formula & symmetry & system & theory & remark & result & observed \\
\hline
LaAu$_{2}$Si$_{2}$ & No. 139 & -1% biaxial strain in the (001) plane & PBEsol & - & lattice constant a 4.275 Å; cell parameter along the c axis 10.31 Å & unstrained LaAu2Si2 (I4/mmm): a = 4.337, c = 10.18 Å (diffraction) \\
BiSb$_{3}$Te$_{6}$ & No. 8 & Si$_{Sb}$ defect (site 3 of 3), 1 of 9 replaced & RPBE+D3 & doubtful & net μ$_{spin}$ per cell 0.001 μ_B; max. atomic spin moment m$_{s}$ 0.000 μ_B & - \\
β-bismuth(I) iodide & - & Te$_{I}$ defect (site 1 of 2), 1 of 12 replaced & PBE+D3(BJ) & - & lattice constant a 14.39 Å; lattice parameter b 4.357 Å; cell parameter along the c axis 10.58 Å; average distance from the dopant site to its 2 nearest neighbors 2.959 Å; ΔV$_{atom}$/V$_{atom}$ -1.645 % & - \\
(001) beta-iron monoboride surface & No. 62 & 7.9 Å thick & PBEsol & - & DOS within ~0.2 eV of E$_{F}$ 0.662 states/eV per atom; degree of spin polarisation around E$_{F}$ -43.29 %; max. atomic spin moment m$_{s}$ 1.847 μ_B & - \\
cubic Laves phase SrPd2 & Fd-3m & neutral H interstitial, 24-atom cell, Pd-rich & PBEsol & - & formation energy -0.16 eV & - \\
α-Sr2VO4 & I4/mmm & - & AM05 & - & net magnetic moment μ 0.11 Bohr magnetons per atom & - \\
(110) B2 VMn surface & - & 6.1 Å thick & PBE & doubtful & DOS within ~0.2 eV of E$_{F}$ 1.224 states/eV per atom & - \\
(110) HfTa$_{2}$C$_{3}$ surface & No. 139 & 6.7 Å thick & PBEsol & - & average distance from each atom to its closest neighbor 2.166 Å; film thickness (nucleus to nucleus) 4.619 Å; shortest nearest-neighbor distance 2.073 Å & - \\
graphite (carbon) & No. 194 & 2D sheet, 1 ML & rev-vdW-DF2 & doubtful & work function φ 4.40 eV & C (graphene, P63/mmc): work function = 4.6 eV (monolayer) \\
VCoNiSi$_{3}$ & No. 160 & - & PBEsol & - & bulk modulus K 190 GPa & - \\
(11$\bar{2}$0) ScInO$_{3}$ surface & No. 161 & 5.4 Å thick & PBEsol & - & E$_{vac}$ − E$_{VBM}$ 6.56 eV & - \\
NaLiNb2O6 & R3 & - & GLLB-SC & - & calculated band gap 5.62 eV & - \\